We ran r²SCAN on neptunium tetrafluoride (space group I41/amd, #141) and found that its average volume per atom is 16.1 Å^3/atom.
When Mo2CrTiN4 (space group P-3m1) is calculated with optB88-vdW, the average volume per atom is 9.6 Å^3/atom.
When Fe3Se (space group Cmcm, #63) is calculated with PBEsol, the average volume per atom is 12.1 Å^3/atom.
When Hg2MgSeTe3Zn (space group Pm, #6) is calculated with r²SCAN, the average volume per atom is 31.4 Å^3/atom.
We ran PET-OMAD-S (machine-learned potential) on WZn2Zr5 (space group I4/mmm, #139) and found that its average volume per atom is 18.9 Å^3/atom.
When CoIn3 (space group P42/mnm, #136) (+1.6% (100) biaxial strain) is calculated with PBEsol, the average volume per atom is 20.5 Å^3/atom. In the lab, unstrained CoIn3 (P42/mnm) shows a volume of 20.68 Å³/atom (diffraction).
We ran r2SCAN+rVV10 on C8H32B6CrO2 (space group P21/c, #14) (under an applied pressure of 1.5 GPa) (remark: not the ground state; doubtful: the cells may be in different spin or electronic states, so their differences needn't come from the stated change) and found that its average volume per atom is 7.5 Å^3/atom. In the lab, C8H32B6CrO2 (P21/c) at ambient pressure shows a volume of 8.84 Å³/atom (193 K, diffraction).
We ran r²SCAN on CoMn5 (space group P-62m, #189) and found that its average volume per atom is 10.3 Å^3/atom.
We ran r2SCAN+D3(BJ) on C34H22S4 (space group C2/m) (at 1.5 GPa) and found that its average volume per atom is 9.8 Å^3/atom. Experiment gives C34H22S4 (C2/m) at ambient pressure a volume of 11.16 Å³/atom (150 K, diffraction).
We ran r²SCAN on AsCaHg (space group C2/m, #12) and found that its average volume per atom is 25.7 Å^3/atom.
When Ca2Sb2Zn (space group C2/m, #12) (-1% (010) biaxial strain) is calculated with HSE06, the average volume per atom is 27.3 Å^3/atom.
When Hf2OTi (space group Cc, #9) is calculated with r²SCAN, the average volume per atom is 16.0 Å^3/atom.
We ran SevenNet-0 (machine-learned potential) on Y4IrO3 (space group Cmmm) and found that its average volume per atom is 16.5 Å^3/atom.
When La2Rh3Cd (space group R-3m) is calculated with vdW-DF3-opt1, the average volume per atom is 19.8 Å^3/atom.
When CoPd3 (space group Pmmn, #59) is calculated with PBEsol, the average volume per atom is 13.8 Å^3/atom.
We ran r²SCAN on Al2LaLuO6 (space group P4/mmm, #123) and found that its average volume per atom is 10.3 Å^3/atom.
We ran HISS on Ag2F6U (space group P-62m, #189) and found that its average volume per atom is 14.1 Å^3/atom.
We ran PBEsol on La2NiSb (space group Pnma) (+1% uniaxial strain along [001]) and found that its average volume per atom is 26.6 Å^3/atom.
When IrSeBr (space group Pmmn) (at 3 GPa) is calculated with BEEF-vdW, the average volume per atom is 23.0 Å^3/atom.
We ran PBEsol on AuBa (space group Pnma, #62) and found that its average volume per atom is 31.7 Å^3/atom. As measured, it has a volume of 32.83 Å³/atom (diffraction).
When AlHf5In4 (space group P4/mmm, #123) is calculated with PBEsol+SOC, the average volume per atom is 20.2 Å^3/atom.
When Sc5Ag4Al (space group P4/mmm) (+1.5% biaxial strain in the (100) plane) is calculated with r²SCAN, the average volume per atom is 20.0 Å^3/atom.
When Ti5Mo3 (space group P4/mmm) (-2.25% uniaxial strain along [001]) is calculated with LDA, the average volume per atom is 15.2 Å^3/atom.
When Al3Co2W3 (space group P-62m, #189) (+2.4% (11-20) biaxial strain) is calculated with EAM (force field) (remark: doubtful: the cells may differ in a second way, such as a distortion that only some of them made, so their differences needn't come from the stated change), the average volume per atom is 16.1 Å^3/atom.